ReO2 (Pbcn): theory against experiment

Density: calculated: DFT (PBE) 11.39 g/cm³; DFT-LDA 11.97 g/cm³; DFT (PBEsol) 11.73 g/cm³; r2SCAN meta-GGA 11.61 g/cm³; r2SCAN+rVV10 11.68 g/cm³ | experiment: 11.4 g/cm³ (orthorhombic, 298 K); 11.61 g/cm³ (orthorhombic, from unit cell, X-ray)
Debye temperature: calculated: r2SCAN meta-GGA 576 K | experiment: 560 K (by low-temperature heat capacity, on a single crystal)
Formation energy: calculated: r2SCAN+rVV10 -1.699 eV/atom; DFT-LDA -1.882 eV/atom; r2SCAN meta-GGA -1.644 eV/atom; DFT (PBEsol) -1.578 eV/atom; DFT (PBE) -1.461 eV/atom | experiment: -445.2 kJ/mol, or -1.538 eV per atom (formation enthalpy, at 298 K, by a solid-electrolyte electrochemical cell); -449 kJ/mol, or -1.55 eV/atom (formation enthalpy, orthorhombic, 298 K)